rhombohedral NaZnSeH in R-3m was studied in HSE06, where its formation energy equals -0.67 eV atom⁻¹.
Pt2Mo-type VNi2 in Immm was studied in HISS, where its volume equals 10.9 Å3/atom. Measurements on VNi2 (Immm) find a volume of 11.57 Å³/atom (diffraction).
Within PBEsol, YTaO4 in Cmc21 (+3% uniaxial strain along [001], other dimensions held) (remark: doubtful) is found to have a directionally averaged hole effective mass (harmonic mean) of 2.984 m₀.
monoclinic AlSc2InN4 in P2/m was studied in PBEsol (remark: doubtful), where its directionally averaged hole effective mass (harmonic mean) equals 0.460 m₀.
Within r2SCAN, orthorhombic La2Ag3Al in Fmmm (+2.25% shear, axes [001] and [010]) is found to have an average nearest-neighbor distance of 2.877 Å, a minimum first-shell distance around Ag of 2.650 Å and a longest Ag–X distance (X = first-shell neighbor) of 2.875 Å.
Within vdW-DF-cx, trigonal CaPbZn2O2S2 in P3m1 is found to have a me* of 0.29 m₀.
orthorhombic Ti5C4N in Immm (+2.25% (010) biaxial strain) was studied in r2SCAN, where its volume equals 10.4 Å3/atom.
rhombohedral erbium oxyfluoride (-1% (0001) biaxial strain) was studied in PBEsol, where its volume equals 12.6 Å3/atom.
orthorhombic La3NbO7 in Cmcm (uniaxial [010] strain of +2.4%) was studied in PBEsol, where its E_strained − E_unstrained equals 3.231 meV per atom and its uniaxial normal stress (compression negative) equals 3.110 GPa.
Zr2AgNi3In2 in P-4m2 was studied in SevenNet-0 (machine-learned potential) (remark: doubtful: it relaxed to a cell whose proportions differ from the given one's by over 8%; without LO-TO splitting), where its highest Γ-point phonon frequency equals 195 cm^-1.
orthorhombic YCrFeCoC in Pmmm was studied in PET-OMat-S (machine-learned potential), where its volume equals 12.6 Å3/atom.
monoclinic Sc3CoRh2Pt6 in C2/m (-3.6% (001) biaxial strain) was studied in LDA, where its D(E) averaged from about 0.4 eV below to about 0.4 eV above EF equals 0.892 states/eV per atom, its electron spin polarization in an energy window around EF equals -13.11 % and its max. atomic spin moment ms equals 0.894 Bohr magnetons.
Within r2SCAN, rhombohedral Hf2V3Co in R-3m is found to have a D(E) averaged from about 0.2 eV below to about 0.2 eV above EF of 0.644 states/eV per atom.
Within Stillinger-Weber (force field), rhombohedral CdZn6Se7 in R3m (+1.5% (0001) biaxial strain) is found to have an E_strained − E_unstrained of 4.178 meV per atom and a mean in-plane normal stress in the tension-positive convention of 1.922 GPa.
Within MACE-MPA-0 (machine-learned potential), rhombohedral Na4CuCl5 in R3m is found to have a lowest optical-branch frequency at the BZ center (negative for an imaginary mode) of -75.60 cm^-1.
Within r2SCAN, CsTaBr6 in R-3 is found to have a directionally averaged hole effective mass (harmonic mean) of 1.957 m₀.